{"formula": "triclinic Ge7Si5", "sg": "P1", "xc": "DFT-PBE", "lattice constant a [Å]": 3.987, "lattice constant b [Å]": 6.900, "lattice constant c [Å]": 10.54}
{"formula": "orthorhombic In4P2NSb", "sg": "Pmm2", "xc": "DFT-PBE", "lattice constant a [Å]": 4.091, "lattice constant b [Å]": 4.198, "lattice constant c [Å]": 11.94}
{"formula": "tetragonal lead hafnate", "sg": "P4mm", "xc": "DFT-PBE", "lattice constant a [Å]": 4.146, "lattice constant c [Å]": 4.221, "density [g/cm³]": 9.924, "mean distance to the nearest neighbour [Å]": 2.155, "mean distance from Hf to its nearest neighbour [Å]": 1.998}
{"formula": "Os2Hf Laves phase", "xc": "DFT-PBE", "lattice constant a [Å]": 5.209, "lattice constant c [Å]": 8.571, "density [g/cm³]": 18.44, "mean distance to the nearest neighbour [Å]": 2.710, "shortest distance between two atoms [Å]": 2.509, "experiment": "a = 5.2, c = 8.492 Å (MgZn2 type (C14))"}
{"formula": "trigonal Hf2Se3Te", "sg": "P3m1", "case": "substitutional antimony on the selenium site (Sb_Se) (site 2 of 3), 1 in 12", "xc": "PBE+D3(BJ)", "lattice constant a [Å]": 3.740, "lattice constant c [Å]": 12.52, "mean distance from the doped site to its 3 nearest neighbours [Å]": 2.887, "change in volume per atom [%]": 0.057}
{"formula": "tetragonal NbTaHfC3", "sg": "I4mm", "case": "substitutional titanium on the niobium site (Ti_Nb), 1 in 5", "xc": "DFT-r2SCAN", "lattice constant a [Å]": 3.194, "lattice constant c [Å]": 13.53, "mean distance from the doped site to its 6 nearest neighbours [Å]": 2.236, "change in volume per atom [%]": -0.466}
{"formula": "rhombohedral In3Pt2Mg", "sg": "R3m", "case": "substitutional gold on the platinum site (Au_Pt) (next to 5 In and 3 Mg), 1 in 8", "xc": "DFT-PBE", "lattice constant a [Å]": 4.556, "lattice constant c [Å]": 22.36, "mean distance from the doped site to its 8 nearest neighbours [Å]": 2.844, "change in volume per atom [%]": 0.897}
{"formula": "tetragonal Cu3LaBa2O6", "sg": "P4/mmm", "case": "substitutional rubidium on the barium site (Rb_Ba), 1 in 4", "xc": "DFT-PBEsol", "lattice constant a [Å]": 3.892, "lattice constant c [Å]": 11.91, "mean distance from the doped site to its 8 nearest neighbours [Å]": 2.882, "change in volume per atom [%]": -0.447}
{"formula": "Ga3InSe4", "case": "substitutional zinc on the indium site (Zn_In) in a sheet, 1 in 4", "xc": "DFT-r2SCAN", "lattice constant a [Å]": 3.831, "lattice constant b [Å]": 6.653, "height between the outermost atoms [Å]": 5.079, "mean distance from the doped site to its 4 nearest neighbours [Å]": 2.452, "change in area per atom [%]": 0.091}
{"formula": "TaTiSi2", "sg": "Cmmm", "xc": "DFT-PBE", "lattice constant a [Å]": 3.571, "lattice constant b [Å]": 4.560, "lattice constant c [Å]": 7.540}
{"formula": "cubic antiperovskite Ba3NAs", "case": "substitutional tellurium on the arsenic site (Te_As), 25% Te", "xc": "DFT-r2SCAN", "lattice constant a [Å]": 5.426, "mean distance from the doped site to its 12 nearest neighbours [Å]": 3.920, "change in volume per atom [%]": 0.736}
{"formula": "rhombohedral TiZr2Hf2N5", "sg": "R-3m", "case": "substitutional boron on the nitrogen site (B_N) (next to 3 Hf and 3 Zr), 20% B", "xc": "DFT-PBEsol", "lattice constant a [Å]": 3.199, "lattice constant c [Å]": 39.24, "mean distance from the doped site to its 6 nearest neighbours [Å]": 2.332, "change in volume per atom [%]": 4.031}
{"formula": "hexagonal Mg2Cs2Br3I3", "sg": "P-6m2", "xc": "DFT-PBEsol", "lattice constant a [Å]": 7.940, "lattice constant c [Å]": 6.724}
{"formula": "monoclinic ZrHfSe2Te2", "sg": "Pm", "xc": "PBE+D3(BJ)", "lattice constant a [Å]": 6.359, "lattice constant b [Å]": 3.795, "lattice constant c [Å]": 6.586, "density [g/cm³]": 7.134, "mean distance to the nearest neighbour [Å]": 2.734, "β of the conventional cell [°]": 90.06}
{"formula": "Nb6AlIn", "sg": "Pm-3", "case": "Ta substituting for Nb, 16.7% Ta", "xc": "DFT-PBE", "lattice constant a [Å]": 5.260, "mean distance from the doped site to its 14 nearest neighbours [Å]": 3.049, "change in volume per atom [%]": 0.127}
{"formula": "SiCO4", "sg": "Cc", "xc": "DFT-PBE", "lattice constant a [Å]": 4.500, "lattice constant b [Å]": 7.811, "lattice constant c [Å]": 7.488, "density [g/cm³]": 2.627, "mean distance to the nearest neighbour [Å]": 1.425, "β of the conventional cell [°]": 90.91}
{"formula": "AlBN2", "sg": "Cm", "xc": "DFT-PBEsol", "lattice constant a [Å]": 5.652, "lattice constant b [Å]": 2.714, "lattice constant c [Å]": 4.832, "density [g/cm³]": 3.035, "mean distance to the nearest neighbour [Å]": 1.587, "β of the conventional cell [°]": 103.7}
{"formula": "trigonal ZnMgSSe", "sg": "P3m1", "case": "substitutional chlorine on the sulfur site (Cl_S) (next to 4 Zn), 1 in 12", "xc": "DFT-PBE", "lattice constant a [Å]": 4.067, "lattice constant c [Å]": 19.90, "mean distance from the doped site to its 4 nearest neighbours [Å]": 2.658, "change in volume per atom [%]": 1.619}
{"formula": "trigonal Zn2HgMgS4", "sg": "P3m1", "xc": "DFT-PBE", "lattice constant a [Å]": 3.977, "lattice constant c [Å]": 13.15}
{"formula": "rutile germania", "xc": "DFT-PBEsol", "lattice constant a [Å]": 4.430, "lattice constant c [Å]": 2.886, "density [g/cm³]": 6.135, "mean distance to the nearest neighbour [Å]": 1.885, "shortest distance between two atoms [Å]": 1.885, "experiment": "a = 4.39, c = 2.86 Å (rutile), density 6.24 g/cm³ (tetragonal)"}
{"formula": "HfZrO4", "sg": "P-4m2", "case": "F substituting for O (next to 2 Zr), 6.25% F", "xc": "DFT-PBE", "lattice constant a [Å]": 3.618, "lattice constant c [Å]": 5.276, "mean distance from the doped site to its 2 nearest neighbours [Å]": 2.178, "change in volume per atom [%]": 0.972}
{"formula": "trigonal sodium peroxide", "sg": "P31m", "xc": "DFT-r2SCAN", "lattice constant a [Å]": 6.143, "lattice constant c [Å]": 4.427}
{"formula": "tetragonal SnRuSr2O6", "sg": "I4/m", "case": "substitutional nitrogen on the oxygen site (N_O) (4-fold site), 16.7% N", "xc": "DFT-PBE", "remark": "not the ground state", "lattice constant a [Å]": 5.675, "lattice constant c [Å]": 8.241, "mean distance from the doped site to its 2 nearest neighbours [Å]": 1.996, "change in volume per atom [%]": 0.553}
{"formula": "Li5ScN2Te", "sg": "P4/mmm", "case": "Ge substituting for Sc, 1 in 4", "xc": "DFT (LDA)", "lattice constant a [Å]": 4.127, "lattice constant c [Å]": 7.822, "mean distance from the doped site to its 2 nearest neighbours [Å]": 1.871, "change in volume per atom [%]": 0.459}
{"formula": "orthorhombic silicon diselenide", "sg": "Ibam", "xc": "PBE+D3(BJ)", "lattice constant a [Å]": 5.848, "lattice constant b [Å]": 9.428, "lattice constant c [Å]": 5.840, "density [g/cm³]": 3.837, "mean distance to the nearest neighbour [Å]": 2.298, "mean distance from Se to its 2 nearest neighbours [Å]": 2.298, "experiment": "a = 5.76, b = 6.03, c = 9.76 Å (diffraction, on the paper's own axes), density 3.65 g/cm³"}
{"formula": "AlScN2", "case": "(11-20)-oriented slab, about 9 Å thick ({110} on the underlying cubic axes)", "xc": "DFT-PBE", "lattice constant a [Å]": 5.247, "lattice constant b [Å]": 5.296, "mean distance to the nearest neighbour [Å]": 1.996, "height between the outermost atoms [Å]": 7.768}
{"formula": "HfTa2C3", "sg": "P2/m", "case": "Si substituting for C (site 2 of 4), 8.33% Si", "xc": "DFT-r2SCAN", "lattice constant a [Å]": 5.603, "lattice constant b [Å]": 3.240, "lattice constant c [Å]": 7.925, "mean distance from the doped site to its 6 nearest neighbours [Å]": 2.434, "change in volume per atom [%]": 4.130}
{"formula": "rhombohedral Ru4Ge3Si", "sg": "R3", "xc": "DFT-r2SCAN", "lattice constant a [Å]": 6.849, "lattice constant c [Å]": 8.277}
{"formula": "A15 Nb3Al", "sg": "Pm-3n", "case": "Zn substituting for Al, 25% Zn", "xc": "DFT-PBEsol", "lattice constant a [Å]": 5.131, "mean distance from the doped site to its 12 nearest neighbours [Å]": 2.882, "change in volume per atom [%]": -0.462}
{"formula": "trigonal Ga6P5As", "sg": "P3m1", "xc": "DFT-r2SCAN", "lattice constant a [Å]": 3.867, "lattice constant c [Å]": 19.14}
{"formula": "cadmium telluride", "xc": "DFT-PBEsol", "lattice constant a [Å]": 6.470, "density [g/cm³]": 5.887, "mean distance to the nearest neighbour [Å]": 2.801, "shortest distance between two atoms [Å]": 2.801, "experiment": "a = 6.46 Å (diamond-like), density 5.87 g/cm³ (cubic, 300 K)"}
{"formula": "orthorhombic SnGeO4", "sg": "Cmmm", "xc": "DFT-PBE", "lattice constant a [Å]": 6.527, "lattice constant b [Å]": 6.645, "lattice constant c [Å]": 3.087, "density [g/cm³]": 6.334, "mean distance to the nearest neighbour [Å]": 1.952, "shortest distance between two atoms [Å]": 1.909}